Simulation summary

[r2SCAN, Reuss's bound at 300 K] Re3B (Cmcm): bulk modulus = 381 GPa [experiment: bulk modulus = 393 GPa (synchrotron X-ray diffraction under pressure)]
[revPBE+D3] CaCu5-type LaNi5 (P6/mmm): isotropic shear modulus = 70.1 GPa, isotropic Young's modulus = 182 GPa, isotropic Poisson's ratio = 0.298, elastic constant C11 = 230 GPa, elastic constant C12 = 114 GPa, elastic constant C13 = 93.3 GPa [experiment: shear modulus = 55.5 GPa (single crystal), Young's modulus = 162.8 GPa (0 K, resonant ultrasound), Poisson's ratio = 0.31 (ultrasound), C11 = 190 GPa (hexagonal), C12 = 96.9 GPa (hexagonal), C13 = 84.8 GPa (hexagonal)]
[BLYP] cesium-I: volume = 124.5 Å³ per atom [experiment: volume = 110.45 Å³/atom (5 K, diffraction)]
[vdW-DF2] Rb2AgVS4 (Fddd, No. 70): energy of formation = -1.13 eV per atom
[vdW-DF2] YNiSi3 (Cmmm, No. 65): lattice constant a = 4.037 Å, lattice constant b = 21.297 Å, lattice constant c = 4.080 Å [experiment: a = 3.93, b = 21.021, c = 3.96 Å (single crystal, single-crystal X-ray diffraction, on the paper's own axes)]
[HSE06 with spin-orbit coupling] alpha-ThSi2-type lanthanum disilicide (I4_1/amd, No. 141), using the HSE06-relaxed structure: calculated band gap = 0.00 eV [experiment: band gap = 0 eV (tetragonal, a metal, no gap)]
[LDA] tungsten: elastic constant C33 = 574 GPa, elastic constant C44 = 151 GPa, elastic constant C66 = 151 GPa [experiment: C44 = 161 GPa (cubic, single crystal, 298 K, adiabatic)]
[r2SCAN] europium monoxide (Fm-3m, No. 225): net moment = 3.48 μB per atom [experiment: saturation moment per atom = 3.5 μB (cubic)]
[HSE06] KF (Fm-3m): volume = 19.3 Å³ per atom [experiment: volume = 19.11 Å³/atom (diffraction)]
[r2SCAN0] L12 CoPt3: bulk modulus = 237 GPa
[optB88-vdW] Na2IrO3 (C2/m): lattice constant a = 5.508 Å, lattice constant b = 9.505 Å, lattice constant c = 5.572 Å, cell angle β = 109.58 degrees [experiment: a = 5.43, b = 9.4, c = 5.61 Å (single crystal, single-crystal XRD, on the paper's own axes)]
[r2SCAN] rhombohedral neodymium aluminate, at the r2SCAN+rVV10 geometry (remark: of the electrons alone, at long wavelengths): refractive index = 2.06, birefringence = 0.0269
[r2SCAN] Na2Ti2As2O (I4/mmm, No. 139): calculated least direct gap = 0.32 eV
[r2SCAN0] α-gallium arsenate: elastic constant C33 = 97.9 GPa, elastic constant C44 = 30.6 GPa, elastic constant C66 = 17.4 GPa [experiment: C33 = 103.5 GPa (single crystal, Brillouin spectroscopy), C44 = 30.7 GPa (single crystal, Brillouin spectroscopy), C66 = 19.12 GPa (single crystal, Brillouin spectroscopy)]
[revTPSS] C (Fd-3m): isotropic shear modulus = 521 GPa, isotropic Young's modulus = 1120 GPa, isotropic Poisson's ratio = 0.0754, elastic constant C11 = 1053 GPa, elastic constant C12 = 133 GPa, elastic constant C13 = 133 GPa [experiment: shear modulus = 534.3 GPa (diamond, Brillouin scattering), Young's modulus = 1000 GPa (diamond), Poisson's ratio = 0.07 (diamond, indenter), C11 = 1079 GPa (diamond, single crystal, 298 K), C12 = 125 GPa (diamond, 300 K)]
[r2SCAN+rVV10 with independent particles and HSE06's gap, where absorption reaches 1 per μm] NaCl-type potassium iodide, at the r2SCAN+rVV10 geometry: calculated optical gap = 5.04 eV [experiment: band gap = 6.3 eV (rocksalt, 80 K, direct, Γ15(3/2)-Γ1 interband threshold, optical absorption)]
[revPBE] cubic Y2O3 (Ia-3): lattice constant a = 10.721 Å [experiment: a = 10.604 Å (bixbyite)]
[r2SCANh] scheelite calcium tungstate: Debye temperature = 358 K [experiment: Debye temperature = 348.1 K (tetragonal, 295 K, from elastic constants, Hill average of single-crystal elastic constants)]
[SCAN] paraelectric antimony sulfoiodide: lattice constant a = 8.761 Å, lattice constant b = 4.099 Å, lattice constant c = 10.455 Å [experiment: a = 8.533, b = 4.104, c = 10.142 Å (powder, 300 K, synchrotron XRD, on the paper's own axes)]
[r2SCAN+rVV10] AlB2-type lutetium diboride: cohesive energy = 6.53 eV per atom
[rev-vdW-DF2] Sr2SnS3F2 (Pnma): lattice constant a = 5.937 Å, lattice constant b = 18.949 Å, lattice constant c = 5.924 Å [experiment: a = 5.936, b = 18.842, c = 5.949 Å (diffraction, on the paper's own axes)]
[BLYP] CaTa2O6 (Pnma): electronic permittivity = 4.84
[vdW-DF2] half-Heusler GdPdBi: volume = 28.6 Å³ per atom
[PBE0] tin(IV) fluoride (I4/mmm, No. 139): lattice constant a = 4.092 Å, lattice constant c = 8.367 Å [experiment: a = 4.048, c = 7.93 Å (SnF4 type)]